When CuSn2 (I4/mmm) is calculated with TPSS, the cell volume per atom is 21.2 Å^3/atom.

We ran rigid-ion Morse (force field) on GeO6Si2 (C2) (+0.5% (100) biaxial strain) and found that its energy relative to the unstrained structure is 0.137 meV per atom and its direction-averaged in-plane stress σip (positive for tension) is 0.339 GPa.

We ran GGA-PBE on As4Mg4RbSc (P2/m) (+2% (001) biaxial strain) and found that its directionally averaged hole effective mass (harmonic mean) is 0.227 m_0.

When Co3Nb2Ru3 (P-4m2) is calculated with GGA-PBE, the theoretical VBM–CBM gap is 0.00 eV.

We ran GW (G0W0@PBE) on orthorhombic perovskite BTO (+0.75% (010) biaxial strain) and found that its theoretical direct gap Eg,dir is 3.939 eV. Measurements on unstrained BaTiO3 (P4mm) find a smallest direct gap of 3.05 eV (298 K, optical absorption).

We ran WC on ordered Ba0.5Ca0.5NbO3 (P4/mmm) and found that its cell volume per atom is 13.1 Å^3/atom.

When Ba2O6PbZr (P4/mmm) (+0.5% (110) biaxial strain) is calculated with vdW-DF-C09 (remark: doubtful), the directionally averaged hole effective mass (harmonic mean) is 1.183 m_0.

We ran r²SCAN+rVV10 on ordered Hf0.25Zr0.75Se2 (R-3m) (strained +3.6% in shear between [0001] and [1-100]) and found that its average DOS within approximately ±0.4 eV of the Fermi level is 0.315 states/eV per atom.

When ordered W0.5Mo0.5Si2 (C2/m) ([100] axis strained uniaxially by +2%) is calculated with PET-OMat-S (machine-learned potential), the energy relative to the unstrained structure is 6.724 meV per atom and the applied uniaxial stress (σ > 0 for tension) is 7.794 GPa.

When HfO6SnSr2 (C2/m) is calculated with LAK, the theoretical VBM–CBM gap is 5.23 eV.

When tin antimonide (SnSb) (P-6m2) is calculated with GGA-PBE, the length of lattice vector a is 3.360 Å, the lattice parameter c is 5.665 Å, the ρ_calc is 7.212 g/cm3, the ⟨dNN⟩ is 3.360 Å and the d_min(Sn–any atom) is 3.360 Å. Experiment gives SnSb (B1, Fm-3m) a density of 6.94 g/cm³.

We ran GGA-PBE on a 2D slab of HfSSe (+2.4% equibiaxial in-plane strain) and found that its minimum optical phonon frequency ω_min at the Γ point (imaginary modes negative) is 102.2 cm⁻¹.

When CoPZr (F-43m) is calculated with WC, the B0 is 182 GPa.

We ran MACE-MPA-0 (machine-learned potential) on Pb3Se2Te (C2/c) and found that its cell volume per atom is 32.0 Å^3/atom.

When CoPt (Pm-3m) is calculated with GGA-PBE, the formation energy per atom is 0.09 eV per atom. Experimentally, CoPt (P4/mmm) has a formation enthalpy of -25 kJ/mol (thermochemical compilation).

We ran vdW-DF-cx on Lu3O7Ta (Cmmm) and found that its theoretical direct gap Eg,dir is 3.019 eV.

When Ga3Al3NAs5 (Pmm2) (+1.6% biaxial strain in the (001) plane) is calculated with GGA-PBE, the electron effective mass is 0.19 m_0.

We ran CHGNet 0.3.0 (machine-learned potential) on ZnSnN2 (P3m1) and found that its C44 is 19.01 GPa, its ν_VRH is 0.370, its aggregate compressional wave velocity VP is 4.655 km/s, its shear sound speed (polycrystalline) is 2.112 km/s and its θD^el is 293.6 K.

We ran GGA-PBE on Ba2O6SnZr (Fm-3m) ([111] axis strained uniaxially by +0.75%) and found that its length of lattice vector a is 8.417 Å, its ρ_calc is 6.468 g/cm3, its ⟨dNN⟩ is 2.275 Å, its shortest Ba–X distance (X in the first shell) is 2.966 Å, its longest Ba–neighbour distance in the first coordination sphere is 2.987 Å and its average transverse strain is -0.188 %.

We ran r2SCAN meta-GGA on F6Rb2Th (P-62m) and found that its ρ_calc is 5.501 g/cm3, its ⟨dNN⟩ is 2.444 Å, its length of lattice vector a is 6.853 Å, its lattice parameter c is 3.837 Å and its mean Rb-site bond distance (CN = 9) is 2.905 Å. When it is measured, a = 6.85, c = 3.83 Å (hexagonal).

When a 2D slab of NiS4Ta2 (at the lattice parameters of LiTa2S4) is calculated with revPBE, the average DOS within approximately ±0.2 eV of the Fermi level is 0.529 states/eV per atom.

When Ga2InP3 (P3m1) (+0.5% (0001) biaxial strain) is calculated with PET-OMAD-S (machine-learned potential), the energy relative to the unstrained structure is 0.511 meV per atom and the direction-averaged in-plane stress σip (positive for tension) is 0.747 GPa.

We ran r2SCAN meta-GGA on ordered Hf0.25Zr0.25Ti0.5O2 (C222) (+2% (100) biaxial strain) and found that its length of lattice vector a is 5.378 Å, its cell parameter along the b axis is 10.32 Å, its lattice parameter c is 5.617 Å, its ρ_calc is 5.259 g/cm3, its ⟨dNN⟩ is 1.995 Å and its shortest Zr–X distance (X in the first shell) is 2.041 Å.

When fluorite titania (Fm-3m) is calculated with SevenNet-0 (machine-learned potential), the cell volume per atom is 9.3 Å^3/atom. In experiments on TiO2 (P42/mnm), the volume is 10.40 Å³/atom (diffraction).

We ran GW (G0W0@PBEsol) on Cl6KRbTi (F-43m) ([001] axis strained uniaxially by +1%) and found that its theoretical direct gap Eg,dir is 4.692 eV.

We ran PET-MAD-S 1.6 (machine-learned potential) on Al5BIn2N8 (P3m1) and found that its C11 is 159.5 GPa, its C12 is 258.7 GPa, its C13 is 113.0 GPa, its C33 is 388.3 GPa and its C44 is 71.27 GPa.

When AsB3PSb (Cm) is calculated with r²SCAN+D3(BJ) (remark: doubtful: it includes the strain energy of another functional's geometry), the formation energy per atom is -0.05 eV per atom.

When ordered Sn0.5Si0.5O2 (F-43m) (at the lattice parameters of GeSiO4) is calculated with GGA-PBEsol, the ⟨dNN⟩ is 1.576 Å and the mean Sn-site bond distance (CN = 4) is 1.798 Å.

When ordered BaZr0.5Ti0.5O3 (P4/mmm) (-1% (110) biaxial strain) is calculated with rigid-ion Morse (force field), the cell volume per atom is 13.7 Å^3/atom.

When FeSe (R-3m) is calculated with GGA-PBE, the average DOS within approximately ±0.4 eV of the Fermi level is 0.750 states/eV per atom and the maximum spin magnetic moment on a single atom is 2.744 μB.

We ran GW (G0W0@PBE) on rock-salt SrS (Fm-3m) (at 6 GPa) and found that its theoretical direct gap Eg,dir is 4.230 eV. In experiments on SrS (NaCl type, Fm-3m) at ambient pressure, the smallest direct gap is 4.83 eV (single crystal, 2 K, direct gap at X point).

We ran GGA-PBE on cubic perovskite yttrium orthoaluminate (remark: doubtful) and found that its minimum optical phonon frequency ω_min at the Γ point (imaginary modes negative) is -93.39 cm⁻¹.